Computed values

S diffusion along the Σ13 (320)[001] symmetric tilt grain boundary in fcc Cu by RPBE (remark: the same calculation in r2SCAN missed its lab check; may depend on the cell's width) → energy barrier for S interstitial or interstitialcy migration along [001] 0.81 eV, energy barrier for S interstitial or interstitialcy migration along [23̄0] 1.12 eV
polar orthorhombic HfO₂ in Pca2₁, nearest-neighbor C_{O}–V_{O} pair, charge +1, spin 1/2, on the O site with 4 Hf at a mean 2.18 Å and the O site with 4 Hf at a mean 2.18 Å, about C1 symmetry, nucleus: O with 3 Hf at 2.02 to 2.21 Å, 2.51 Å from the atom with the most spin by r2SCAN on HSE06 geometries (remark: this charge is never the stable one; the electron may be partly the host's own) → ¹⁷O C_Q 1.85 MHz, integrated spin magnetization in the atom's Voronoi volume 0.079 electrons
TiSi in Pnma, Fe impurity, rich limits set by the pure elements or spontaneous vacancies, ignoring other compounds by DFT (r2SCAN) (remark: not checked against measurements) → equilibrium interstitial diffusion activation energy Q in the Ti-rich limit, measured from its lowest-energy site 4.06 eV, equilibrium interstitial diffusion activation energy Q in the Si-rich limit, measured from its lowest-energy site 3.48 eV
CoSi₂ in Fm3̄m, decohesion at a (111) layer of arsenic atoms substituting for silicon, fluorite-type structure, 2.05 As per nm² or 1 per 4 primitive cells of the plane, neutral cell, cut between atomic planes 1.53 Å apart, with Si outermost on both sides by r2SCAN+rVV10 on r2SCAN geometries (remark: not checked against measurements) → change in relaxed work of separation per As atom (bulk-to-surface segregation energy, negative if embrittling) -1.37 eV, relative shift of the relaxed separation work from the pure-crystal value -11.7 %, ideal work of separation to form two relaxed surfaces 3.39 J/m^2
α-cristobalite SiO₂(101) with a single-silanol density of 4.9 nm⁻², reaction O-H* + AlH3(NMe3) → O-AlH2(NMe3)* + H2 (first ligand exchange), 1.63 nm² cell by transition-state theory on HSE06-D3(BJ)//r2SCAN+rVV10 with a ωB97M-V cluster correction (remark: r2SCAN+rVV10 missed its lab check on barriers; this method's largest rise lies between other states) → common logarithm of the reaction rate in s⁻¹ per open site under 1 Torr of reactant gas at 100 °C 4.3, common logarithm of the reaction rate in s⁻¹ per open site under 1 Torr of reactant gas at 200 °C 3.4, common logarithm of the reaction rate in s⁻¹ per open site under 1 Torr of reactant gas at 300 °C 2.9, common logarithm of the reaction rate in s⁻¹ per open site under 1 Torr of reactant gas at 400 °C 2.5, log10 of the first-order rate constant in s⁻¹ for barrier crossing from the adsorbed state at 100 °C 6.6, log10 of the first-order rate constant in s⁻¹ for barrier crossing from the adsorbed state at 200 °C 7.7
Ga on Ta's site in amorphous TaC, mean over sites by DFT (r2SCAN) (remark: not checked against measurements; a learned potential made the glass) → formation energy of the substitutional atom, bulk Ga and Ta references 2.89 eV
the reaction Al(C2H5)Cl* → Al(C2H5)* + Cl* on Al/Ru-terminated RuAl(110) by RPBE//rev-vdW-DF2 (remark: this method puts whole depositions too far uphill) → surface reaction energy ΔE, each adsorbate in its own cell -0.12 eV
reaction ScCp2Cl* → ScCpCl* + (Cp)* on Al/Sc-terminated Al3Sc(111) precovered with 10.3 Sc per nm², 2.03 nm² cell by rev-vdW-DF2 (remark: this method missed its lab check on clean surfaces' barriers; the program warned about an electronic state; DFT didn't follow the whole path) → E_TS relative to the gas-phase reactant -2.91 eV
clean (110) facet of GaP, etch step *PH2 + *PH → *P + PH3(g) (PH3 forming from PH2 and a neighbouring PH; once the site has reacted with 3 HBr), 1.25 nm² cell by RPBE//r2SCAN+rVV10 (remark: not checked against measurements; the initial surface may have a lower form) → activation energy 1.83 eV
perovskite CaTiO3 with 1 Na for Ca and 1 Nb for Ti in 8 formula units, one quasi-random cell, stress-free, space group P1, pseudocubic axes a ≤ b ≤ c by DFT (LDA) (remark: not checked against measurements; the perovskite cell's tilts and polarity may come from its cation order) → avg. ∠M–X–M (X = anion linking MX₆ octahedra) 153.0 °, max(abs(α − 90°), abs(β − 90°), abs(γ − 90°)) 1.2 °
Ru(0001) surface with a 1/4 ML p(2×2) oxygen adlayer in hcp hollow sites, C atom (bonded to H and 2 C, and to O of the surface) of intact adsorbed CpH, coverage 0.99 per nm² by PBEsol ΔSCF on r2SCAN+rVV10 geometries (remark: its lab check passed, but had no case like this; a bond of the surface opens) → C 1s core-level binding energy relative to E_F (calibrated against one experimental peak) 285.70 eV
otherwise H-capped (112̄0) surface of the 4H polytype of SiC, reaction SiCl2(g) + CH3* → CH2(SiHCl2)* (insertion in a surface bond) at a surface Si atom, a neighbouring C bears H, 1.07 nm² cell by rev-vdW-DF2//r2SCAN+rVV10 (remark: not checked against measurements) → reactant adsorption energy (negative if bound) -0.67 eV, product energy relative to the isolated reactants -1.59 eV
low-density amorphous InGaZnO₄ (5.24 g/cm³), O atom (bonded to 1 In, 1 Ga and 1 Zn; 2.86 Å from the defect) at an O vacancy with one H 4.2 Å away (charge -1; as H on metal; the missing O was bonded to 2 In and 1 Zn; the metals nearest to the vacant site are In at 1.6 Å, In at 1.8 Å, Zn at 2.2 Å, Zn at 2.6 Å and In at 3.4 Å) by HSE06 on r2SCAN geometries (remark: such values missed their lab check; a learned potential made the glass; metals trap two of the electrons, and in HSE06 such forms are almost never as stable as charge +1) → ¹⁷O quadrupolar coupling constant C_Q 5.10 MHz
the aqueous cleavage of the Si-F bond of Si(OSiH3)3-F (a cluster model of fluorinated SiO2) by OH⁻, 3 further explicit waters, etchant at 1 mol/L, associative path by ωB97M-V/SMD//B3LYP-D4 (remark: this method missed its lab check; rough, as its top isn't a saddle) → gas-phase electronic energy term in the Gibbs free energy barrier ΔG‡ at 25 °C -108.3 kJ/mol, continuum solvation term of the activation Gibbs energy ΔG‡ at 25 °C 66.2 kJ/mol, zero-point component ΔE_ZPE of the Gibbs activation energy at 25 °C 15.6 kJ/mol, thermal enthalpy term ΔH‡_therm of the Gibbs energy of activation at 25 °C -5.8 kJ/mol, entropy term (-TΔS) of the free energy barrier at 25 °C 71.7 kJ/mol
Rh adatom at a close-packed Nb(110) step by transition-state theory on PBEsol (remark: the same calculation in r2SCAN+rVV10 missed its lab check on barriers) → k_terrace per path for hopping (T = 25 °C) 18000 s⁻¹, k_terrace per path for hopping (T = 100 °C) 710000 s⁻¹, k_terrace per path for hopping (T = 250 °C) 4.7e+07 s⁻¹, k_terrace per path for hopping (T = 400 °C) 4.7e+08 s⁻¹
Ti atom dissolved interstitially in amorphous Al₂O₃, mean over cells' lowest sites by r2SCAN+rVV10 on r2SCAN geometries (remark: not checked against measurements; a learned potential made the glass) → ε(4+/3+) − E_v 1.23 eV, ε(3+/2+) − E_v 2.81 eV
Nb₄N₃ in I4/mmm, vacancy-mediated Os diffusion, on Nb's site, paired with a vacancy of Nb by DFT (r2SCAN) → net atomic charge of Os from Bader analysis, lowest-energy state 0.27 e, m_Os, lowest-energy state 0 μB, relaxation volume in the lowest-energy state -6.8 Å^3, shortest Os–N interatomic distance in the most stable configuration 2.05 Å
N(Si)2 dangling-bond defect near the Si(001)/Si₃N₄ interface, 1.6 Å into the amorphous Si3N4 from interface 1, total charge +1, reaction: N-H → bare N + H in a nearby bond by DFT (r2SCAN) (remark: one path at one site in one model; the bonds that change differ from those named; the products have a lower arrangement; a carrier stays in the bands, so the reacting atoms have another charge; only H's modes are counted; not checked against measurements) → ΔZPE of the forward barrier for H -0.199 eV, zero-point correction to the forward migration or reaction barrier for ²H -0.140 eV, zero-point energy correction to the reverse barrier for hydrogen -0.053 eV, ZPE correction to the reverse activation energy (D) -0.037 eV, ZPE correction to the reaction energy (H) -0.146 eV, reaction ZPE change, products minus reactants, with D -0.103 eV
NiSi in Pnma, randomly placed Mo atoms on Ni sites, 6.2 per 100 lattice sites, or 12% of the Ni sites by DFT-PBEsol (remark: a cell changed shape, which a film might not allow) → mass density 6.19 g/cm³, volumetric strain with respect to the ideal crystal with an equal number of sites (error bar of at least 0.5 percentage points) 3.6 %
H-elimination step cyclo[CH(CH₂CH₃)CH₂CH₂CH₂CH₂]* → cyclo[C(CH₂CH₃)CH₂CH₂CH₂CH₂]* + H* on an Ir(100) slab by harmonic transition-state theory on RPBE//rev-vdW-DF2 → log10(k_rev/s⁻¹) at 300 °C, per site at unit coverages 6.4, log10 of the reaction probability per incident gas molecule at 300 °C -15.4
amorphous gallium-zinc oxide (1:5 Ga:Zn), O atom (bonded to 1 Ga and 3 Zn; 2.97 Å from the defect) at interstitial H (charge -1; as H on metal; nearest metals Zn at 1.6 Å, Zn at 1.7 Å, Zn at 2.4 Å, Zn at 2.4 Å and Zn at 3.0 Å) by DFT (r2SCAN) (remark: not checked against measurements; a learned potential made the glass; usually not the lowest form at this charge; without the cell's charged background, about 0.2 eV higher per unit of positive charge; with the core hole its sign may differ) → O 1s binding energy shift without final-state effects, relative to the O average in the defect-free film 0.33 eV, change in the atom's initial-state O 1s binding energy on introducing the defect 0.27 eV
SiBr3N(CH3)2 adsorbed on Si-terminated ZrSi2(021) (axes c < a < b) by r2SCAN+rVV10//rev-vdW-DF2 (remark: the same calculation in rev-vdW-DF2 missed its lab check) → chemisorption or physisorption energy (negative if bound) -0.79 eV, formation energy w.r.t. CH₄(g), NH₃(g), SiH₄(g), HBr(g) and H₂(g) -1.64 eV
the gas-phase dissociation SnMe(NMe2)3⁺ → SnMe(NMe2)2 + NMe2⁺ (rearranged) by ωB97M-V//ωB97X-D3(BJ) (remark: not checked against measurements) → D(0 K) 1.29 eV
PdSi in Pnma, MnP-type structure, axes b < a < c by DFT-PBEsol → a-axis lattice constant 5.557 Å, lattice constant b 3.442 Å, c-axis lattice parameter 6.084 Å [expt.: a = 5.65, b = 3.4, c = 6.15 Å (powder, X-ray diffraction, on the paper's own axes)]
W₂N in I4₁/amd, freestanding 0.75 nm thick membrane with (101) surface orientation, made, 12 atomic layers, both faces W-terminated and cut 0.94 Å above the next N/W layer by DFT (r2SCAN) (remark: not checked against measurements; magnetic here, unlike the bulk, perhaps spuriously) → per-atom excess energy E_exc vs. bulk (0 K) 0.642 eV/atom, excess energy normalized by the nominal surface area at 0 K 3.21 J/m^2
amorphous gallium-zinc oxide (1:2 Ga:Zn), O atom (neighbours Ga at 1.88 Å (which has 5 O), Zn at 1.97 Å (4 O), Zn at 1.98 Å (3 O), Zn at 1.98 Å (3 O); 2.61 Å from the defect) at an O vacancy (charge 0; the missing O was bonded to 1 Ga and 2 Zn; nearest metals Ga at 1.5 Å, Zn at 1.5 Å, Zn at 2.1 Å, Ga at 3.2 Å and Zn at 3.4 Å) by LAK ΔSCF on r2SCAN geometries (remark: not checked against measurements; a learned potential made the glass) → ΔBE(O 1s) relative to the O mean in the defect-free film -0.07 eV
the aqueous cleavage of the Ga-N bond of GaCl2(H2O)-NHGa(OH)2(H2O) (a cluster model of GaN) by acid hydrolysis with H3O⁺, 3 further explicit waters, etchant at 1 mol/L, hydrolysis by PBE0-D3(BJ)/SMD//B3LYP-D4 (remark: this method missed its lab check; the change with temperature is unreliable; the metal has fewer neighbors than in many solids, so may react far more easily than its film; the metal may hold too few waters; ωB97M-V's barriers on metals are below measured ones; forms with a further bridge, which can be much lower, were left out) → log10 of the per-bond transition state theory rate in s⁻¹ at 80 °C in 1 M etchant 1.0, log10 of the per-bond transition state theory rate in s⁻¹ at 160 °C in 1 M etchant 1.1
ZrHfO₄ in Pc, nearest-neighbor La_{Zr}–Hᵢ pair, polar orthorhombic phase, Hf and Zr in alternate (001) planes, charge -1, spin 1/2, about C1 symmetry, nucleus: La with 8 O at 2.21 to 2.93 Å and 1 H at 2.94 Å, part of the defect, 4.03 Å from the atom with the most spin by PBEsol on HSE06 geometries (remark: hardly checked against measurements for such a metal; this charge is never the stable one; the isotropic part lacks core polarization) → A_iso(¹³⁹La) -1.24 MHz, ¹³⁹La dipolar hyperfine term A_dip (A∥ = A_iso + 2A_dip) 0.16 MHz
CHCHCH adsorbed on the Rh(100) surface by RPBE//rev-vdW-DF2 (remark: the same calculation in rev-vdW-DF2 missed its lab check) → formation energy relative to CH₄(g) and H₂(g) 3.37 eV
fluorine-terminated diamond(100) (2×1), a single F on every dimer atom, etch step H(g) → H (on its neighbour C), with the surface's C-C parted (the first reaction of H• near the C-C back bond of (*C)2(*CF)CF), 1.01 nm² cell by transition-state theory on r2SCAN+rVV10 (remark: this method missed its lab check on barriers; a higher saddle may lie on the way; another bond may react more easily; semilocal DFT tends to lower or remove radicals' barriers) → log10 of the gas-surface reaction rate per open site in s⁻¹ at 1 Torr and 25 °C, gas phase as the initial state -20.1, log10 of the gas-surface reaction rate per open site in s⁻¹ at 1 Torr and 250 °C, gas phase as the initial state -9.4, log10 of the gas-surface reaction rate per open site in s⁻¹ at 1 Torr and 600 °C, gas phase as the initial state -3.8
hydroxylated Al₂O₃(0001) of the α phase, with 15.3 bridging OH groups per nm², reaction O-H* + Sn(iPr)(NMe2)3 → O-Sn(iPr)(NMe2)2* + HNMe2 (first ligand exchange), 1.37 nm² cell by rev-vdW-DF2//r2SCAN+rVV10 (remark: r2SCAN+rVV10 missed its lab check on barriers; the saddle may be that of another motion) → E_act (adsorbed reactants → TS) 0.62 eV, transition state energy E_TS referenced to the non-interacting reactants -0.58 eV, reverse barrier from the adsorbed products 0.02 eV
Te-doped AlP (F-43m, 7.6×10²⁰ cm⁻³, 3.12% of P sites substituted), periodic array of neutral dopants, at the undoped r2SCAN lattice, site symmetry -43m by DFT (r2SCAN) (remark: not checked against measurements) → average bond length around Te 2.653 Å, Te off-centering distance 0.00 Å, mean radius R_1 of the replaced atom's first coordination shell in the dopant-free host 2.372 Å